Calculated properties

Ba$_{2}$La$_{2}$CoTe$_{2}$O$_{12}$ (R$\bar{3}$, #148) by LDA+U -> maximum atom-resolved spin moment 2.747 μ_B; vs measured: ordered moment 0.63 μB (for Co, 1.6 K, powder neutron diffraction)
Mn2AgAuCu2Al2 (P-4m2) by AM05 -> maximum atom-resolved spin moment 3.643 μ_B
Cs$_{2}$MoOBr$_{5}$ (I4mm, #107), (100) face, 3.7 Å thick film by r2SCAN -> maximum atom-resolved spin moment 0.473 μ_B
ReOCl$_{4}$ (I4, #79) by r2SCAN -> maximum atom-resolved spin moment 0.384 μ_B
SrCuMnTe$_{3}$ (P2$_{1}$/m, #11), (010) face, 6.2 Å thick film by HSE06 -> maximum atom-resolved spin moment 4.490 μ_B
InCrO3 (Pnma) by optB88-vdW (remark: not the ground state) -> maximum atom-resolved spin moment 2.761 μ_B; vs measured: ordered moment 2.5 μB (for Cr, 1.5 K, neutron powder diffraction)
DyS (Fm-3m), (110) surface, 7.8 Å film by PBEsol (remark: not the ground state) -> maximum atom-resolved spin moment 4.567 μ_B
trirutile Ta$_{2}$VO$_{6}$ by LDA (remark: not the ground state) -> maximum atom-resolved spin moment 2.183 μ_B